Task: estimate the GGA-PBEsol result for Mg2GaBiO6 (R3, No. 146) (-3% biaxial strain in the (10-10) plane) (remark: without LO-TO splitting).
Answer: highest zone-center phonon frequency 651 cm-1

Task: estimate the HSE result for In2GaAlAs3P (Cm).
Answer: calculated smallest direct gap 1.275 eV

Task: estimate the MS1 result for TaTi2N3 (P63mc) (on the lattice of TaW2N3).
Answer: net magnetic moment 0.17 μB/atom

Task: estimate the HSE result for La3Ge (I4/mmm, No. 139) (remark: doubtful: it includes the strain energy of another functional's geometry).
Answer: formation energy -0.34 eV/atom

Q: What does r²SCAN give for Fr2CsCuF6 (Fm-3m, No. 225) (on the lattice of Fr2CsAgF6)?
A: The lowest optical phonon at the zone centre (negative if imaginary) is 26.24 cm⁻¹.

Q: What does HSE give for Fe2CoPtNi2 (P4mm, No. 99) (-0.8% biaxial strain in the (110) plane) (remark: doubtful: it relaxed to a cell whose proportions differ from the given one's by over 8%)?
A: The net magnetic moment is 1.76 μB/atom.

Task: estimate the GGA-PBEsol result for CaMgO2 (P4/nmm, No. 129).
Answer: formation energy -2.66 eV/atom

Task: estimate the r²SCAN result for HfTaNb (Imma) (on the lattice of HfTaW) (remark: doubtful).
Answer: phonon-limited resistivity at 300 K 110.1 μΩ cm

Task: estimate the DFT-LDA result for Mg2AuAg (Fm-3m, No. 225).
Answer: density of states within about 0.2 eV of the Fermi level 0.277 states/eV per atom and mean Fermi velocity 12.51 10⁵ m/s

Task: estimate the r²SCAN+D3(BJ) result for LaHBrI (R3m, No. 160) (at 1 GPa).
Answer: volume 26.7 Å³/atom

Q: What does GGA-PBEsol give for YIn2AlN4 (Pm, No. 6)?
A: The mean electron effective mass is 0.14 m_e.

Task: estimate the r²SCAN result for Cs2SrH4 (I4/mmm, No. 139) (on the lattice of Cs2CaH4).
Answer: static dielectric constant 9.2

Q: What does r²SCAN give for TiNbAu (P4/nmm) (+2.4% uniaxial strain along [100])?
A: The calculated band gap is 0.00 eV.

Q: What does HSE give for GdPd2In (Fm-3m, No. 225) (+2% biaxial strain in the (001) plane)?
A: The volume is 20.2 Å³/atom.
When unstrained GdPd2In (Fm-3m) is measured, the volume is 19.27 Å³/atom (diffraction).

Task: estimate the GGA-PBEsol result for GaAl3P2As2 (Amm2, No. 38).
Answer: lowest optical phonon at the zone centre (negative if imaginary) 72.57 cm⁻¹, mean lattice thermal conductivity at 300 K 34.83 W/(m K) and mean lattice thermal conductivity at 300 K with a single isotope of each element 35.38 W/(m K)

Q: What does MACE-MPA-0 (machine-learned potential) give for YSc2In2N5 (Cm, No. 8) (+1.5% biaxial strain in the (001) plane)?
A: The volume is 13.0 Å³/atom.